Calculated properties

| Formula | Space group | System | Functional | V/N [Å³/atom] | observed |
|---|---|---|---|---|---|
| Zr2TiVSi4 | Pmm2 | at 3 GPa | r²SCAN | 15.9 | - |
| tetragonal CdGe4S5 | I4/mmm | - | PET-OMat-S (machine-learned potential) | 20.3 | - |
| SmCrGe3 | P63/mmc | - | PET-OMat-S (machine-learned potential) | 18.6 | - |
| tetragonal ordered In0.875Al0.125As | P-42m | - | PET-OMat-S (machine-learned potential) | 28.8 | - |
| orthorhombic VZrO4 | Pmc21 | non-spin-polarized | GGA-PBEsol | 17.1 | - |
| tetragonal Al2Sc4YN7 | I4mm | biaxially strained by -0.8% in the (100) plane | GGA-PBE | 11.2 | - |
| ErTiFe11C | Imm2 | - | GGA-PBE | 12.4 | - |
| tetragonal HgK2SiSe4 | I-4 | - | GGA-PBE | 31.3 | - |
| rhombohedral TiLi8O6 | R-3 | at 9 GPa | PBEsol+U | 7.8 | - |
| hexagonal MnS | P63/mmc | - | GGA-PBE | 16.1 | MnS (F-43m): volume = 21.95 Å³/atom (diffraction) |
| hexagonal ordered W0.25Mo0.75N | P63mc | - | r2SCAN+SOC | 10.1 | - |
| monoclinic Zn3HgCdTe5 | Cc | - | GGA-PBE | 32.4 | - |
| rhombohedral Ti4WC5 | R-3m | biaxially strained by -0.75% in the (0001) plane | PET-OMat-S (machine-learned potential) | 10.1 | - |
| tetragonal ZrPbO2Se | P4/mmm | at 20 GPa | DFT-LDA | 15.6 | - |
| monoclinic Nb2Se5 | P2/m | - | GGA-PBE | 28.9 | - |
| SnSi3O8 | P3m1 | - | rigid-ion Morse (force field) | 19.6 | - |